Co2Si in P63/mmc, at 6 GPa by r2SCAN meta-GGA → volume 10.1 Å³/atom; vs experiment: Co2Si (Pnma) at ambient pressure: volume = 10.89 Å³/atom (diffraction)
Al3BAs4 in P-43m by HSE06@PBE → calculated band gap 1.17 eV
trigonal Co3Ni4Cu3 in No. 156, -2% biaxial strain parallel to (0001) by GGA-PBEsol → density of states within about 0.2 eV of the Fermi level 0.908 states/eV per atom, spin polarisation near the Fermi level -55.53 %, largest spin moment on one atom 1.701 μB, energy relative to the unstrained cell 12.50 meV/atom, mean in-plane stress, positive in tension -9.736 GPa
monoclinic ordered W0.125Mo0.875 in No. 10, +1.6% biaxial strain parallel to (100) by MACE-MPA-0 (machine-learned potential) → energy relative to the unstrained cell 9.586 meV/atom, mean in-plane stress, positive in tension 5.951 GPa
CoFe in P4/nmm by GGA-PBEsol → lattice constant a 2.433 Å, lattice constant c 7.297 Å, density 8.825 g/cm³, mean distance to the nearest neighbour 2.417 Å; vs experiment: CoFe (wairauite, Pm-3m): density = 8.23 g/cm³ (calculated from X-ray cell)
ScYAl2O6 in I-42m by GGA-PBEsol → lowest optical phonon at the zone centre (negative if imaginary) -236.3 cm⁻¹, mean electronic relative permittivity 4.669
monoclinic ordered W0.375Mo0.625 in No. 5 by DFT-LDA → density of states within about 0.2 eV of the Fermi level 0.589 states/eV per atom
Al3As2Sb in Cm, +3% biaxial strain in the (001) plane, other dimensions held by r2SCAN meta-GGA → mean distance to the nearest neighbour 2.535 Å, shortest distance from Sb to its first shell of neighbours 2.674 Å, longest distance from Sb to its first shell of neighbours 2.697 Å
W3MoGeSi7 in Pmm2, +2.25% shear strain between [001] and [010] by r2SCAN meta-GGA → density of states within about 0.4 eV of the Fermi level 0.110 states/eV per atom, energy relative to the unstrained cell 4.520 meV/atom, shear stress 4.729 GPa
Ni6BSi2 in P-62m by GGA-PBE → lattice constant a 6.134 Å, lattice constant c 2.855 Å, density 7.481 g/cm³, mean distance to the nearest neighbour 2.237 Å; vs experiment: a = 6.105, c = 2.875 Å (Fe2P type (C22))
SrSbSe2F in P4/nmm by PBE+D3(BJ) → volume 23.7 Å³/atom
rhombohedral ordered Mg0.5Zn0.5O in No. 160, pressurized to 6 GPa by GGA-PBE → mean electron mass 0.24 m_e
orthorhombic Hf2CSi in No. 59 by GGA-PBE → density of states within about 0.2 eV of the Fermi level 0.258 states/eV per atom
tetragonal RuNiCu3 in No. 107 by LAK → density of states within about 0.2 eV of the Fermi level 0.913 states/eV per atom
rhombohedral MgFeO2 in No. 166, +2% uniaxial strain parallel to [1-100] by optB86b-vdW → net moment 1.00 μB/atom
Hf3TiO8 in P-43m by PET-OMat-S+D3(BJ) (machine-learned potential) → volume 10.7 Å³/atom
monoclinic ordered NbW0.5Mo0.5O4 in No. 12, +2.4% biaxial strain parallel to (100) by RPBE → density of states within about 0.4 eV of the Fermi level 0.453 states/eV per atom, spin polarisation near the Fermi level -7.56 %, largest spin moment on one atom 1.161 μB
Sb2Ge3O9, isolated sheet, uniaxial strain of +0.5% in the sheet plane, transverse to the shortest primitive vector by LAK → calculated band gap 4.82 eV
tetragonal ordered GaP0.2As0.8 in No. 82, +0.75% biaxial strain parallel to (001) by GGA-PBE → lattice constant a 9.076 Å, lattice constant c 5.662 Å, density 4.837 g/cm³, mean distance to the nearest neighbour 2.448 Å, shortest distance from As to its first shell of neighbours 2.488 Å, longest distance from As to its first shell of neighbours 2.496 Å
rhombohedral SrZrO2 in No. 160 by r2SCAN meta-GGA → lattice constant a 3.654 Å, lattice constant c 19.92 Å, density 4.561 g/cm³, mean distance to the nearest neighbour 2.144 Å
orthorhombic GaAlNP in No. 26, -0.75% biaxial strain parallel to (001) by SevenNet-l3i5 (machine-learned potential) → energy relative to the unstrained cell 0.790 meV/atom, mean in-plane stress, positive in tension -1.132 GPa
BN (boron nitride), isolated sheet by HSE06 hybrid DFT → calculated band gap 5.62 eV
trigonal VTa2C3 in No. 164 by MACE-MPA-0 (machine-learned potential) → bulk modulus 328 GPa
MnCl2, sheet by HSE06 hybrid DFT → largest spin moment on one atom 4.513 μB